compound; symmetry; system; theory; remark; result; lab value
Sc₂Sr₃O₅S; No. 123; -; r2SCAN meta-GGA; -; "lattice constant a 4.069 Å; lattice constant c 10.80 Å; density 4.319 g/cm³; mean distance to the nearest neighbour 2.308 Å; shortest distance from S to its first shell of neighbours 3.325 Å; longest distance from S to its first shell of neighbours 4.069 Å"; -
ordered RbAuSe₀.₅S₁.₅; No. 38; -; r2SCAN meta-GGA; doubtful; hole mass (harmonic mean over directions) 0.995 m_e; -
LiNa₂I₃Br₆; No. 12; -; AM05; -; energy of formation -0.98 eV per atom; -
Fe₂MgO₃; No. 12; -; r2SCAN meta-GGA; not the ground state; net moment 0.00 μB per atom; -
Th₂NAsO; No. 156; -; r2SCAN meta-GGA; -; theoretical band gap 1.18 eV; -
NaRb2TlF6; R-3; -1.5% biaxial strain in the (0001) plane; TM; -; theoretical smallest direct gap 3.881 eV; -
perovskite AlTi₃C; -; -; DFT (PBEsol); without LO-TO splitting; top optical phonon 709 cm⁻¹; -
MoHfSi₄C₆; No. 25; -; WC; doubtful: it includes the strain energy of another functional's geometry; energy of formation -0.02 eV per atom; -
chalcopyrite SnZnP₂; No. 122; -; HSE06 hybrid DFT; -; theoretical band gap 1.76 eV; band gap = 1.45 eV (298 K)
NbW₂TiC₂; No. 6; -; DFT (PBEsol); without LO-TO splitting; top optical phonon 719 cm⁻¹; -
Zn₂NiRu; No. 123; on the lattice of FeNiZn2; PBEsol+SOC; -; density of states within about 0.2 eV of the Fermi level 0.840 states/eV per atom; -
CrGa2S4; P-3m1; -; HSE06 hybrid DFT; -; net moment 0.57 μB per atom; -
ZnMg₃Cd₂Te₆; No. 1; -; DFT-LDA; -; mean electron mass 0.11 electron masses; -
AlTiIrW; No. 216; -; OFR2; -; energy of formation -0.25 eV per atom; -
Pt₂GeO₆; No. 12; -; GW (G0W0 from HSE06); -; theoretical band gap 3.75 eV; -
Pb₃Ge₂Se₂Te₃; No. 44; -; DFT (PBEsol); -; volume 28.7 Å³ per atom; -
ordered Ga₀.₅Al₀.₅Se₀.₅S₀.₅; No. 156; -; HSE06+D3(BJ); -; volume 22.3 Å³ per atom; -
Au4Zn3; I4/mmm; -; PET-OMat-S (machine-learned potential); -; lowest optical phonon at the zone centre (negative if imaginary) 31.67 cm⁻¹; -
BeO; No. 136; -; r2SCAN meta-GGA; -; "lattice constant a 4.612 Å; lattice constant c 2.686 Å; density 2.908 g/cm³; mean distance to the nearest neighbour 1.614 Å"; a = 4.75, c = 2.74 Å (β), density = 2.69 g/cm³ (rutile, high-temperature form, above about 2050 C)
NaIn2I3; Immm; -; r2SCAN meta-GGA; -; static permittivity 20.4; -
CoCeSi₃; No. 42; -; r2SCAN meta-GGA; -; "lattice constant c 9.467 Å; density 5.922 g/cm³; mean distance to the nearest neighbour 2.391 Å; mean distance from Si to its nearest neighbour 2.246 Å"; -
GaAlB3N5; R3m; +0.75% biaxial strain in the (0001) plane; r2SCAN meta-GGA; -; "lowest optical phonon at the zone centre (negative if imaginary) 132.3 cm⁻¹; mean electronic relative permittivity 4.809; long-wavelength refractive index (mean over directions) 2.193; birefringence (extraordinary less ordinary index) -0.018"; -
SnZnMg₄; No. 123; -; rVV10; -; density of states within about 0.2 eV of the Fermi level 0.358 states/eV per atom; -
ordered Ga₀.₇₅Al₀.₂₅P₀.₇₅Sb₀.₂₅; No. 160; -; r2SCAN meta-GGA; -; energy of formation -0.43 eV per atom; -
Al₄NPSbAs; No. 82; -; MN15-L; -; mean electron mass 0.29 electron masses; -
SnGe₂C; No. 160; -1% biaxial strain in the (0001) plane; r²SCAN+SOC; -; density of states within about 0.2 eV of the Fermi level 0.044 states/eV per atom; -
ZnCoTi; No. 63; on the lattice of ZrCoZn; HSE06 hybrid DFT; -; density of states within about 0.2 eV of the Fermi level 0.400 states/eV per atom; -
TaLaO₄; No. 36; -; DFT (PBEsol); -; volume 13.5 Å³ per atom; volume = 13.70 Å³/atom (diffraction)
Cu2SiS2Te; Imm2; -; DFT (PBEsol); -; "transverse speed of sound in a polycrystal 2.651 km/s; elastic Debye temperature 327.5 K"; -
CuNb₄Sc; No. 123; -; vdW-DF2; doubtful: it includes the strain energy of another functional's geometry; energy of formation 0.15 eV per atom; -
GaZn₂PN₄; No. 82; -; AM05; -; theoretical band gap 2.64 eV; -
Sn₂HfSe₆; No. 148; +3.6% uniaxial strain along [11-20], other dimensions held; rev-vdW-DF2; -; "density of states within about 0.2 eV of the Fermi level 0.314 states/eV per atom; energy relative to the unstrained cell 9.166 meV/atom; uniaxial stress, positive in tension 2.849 GPa"; -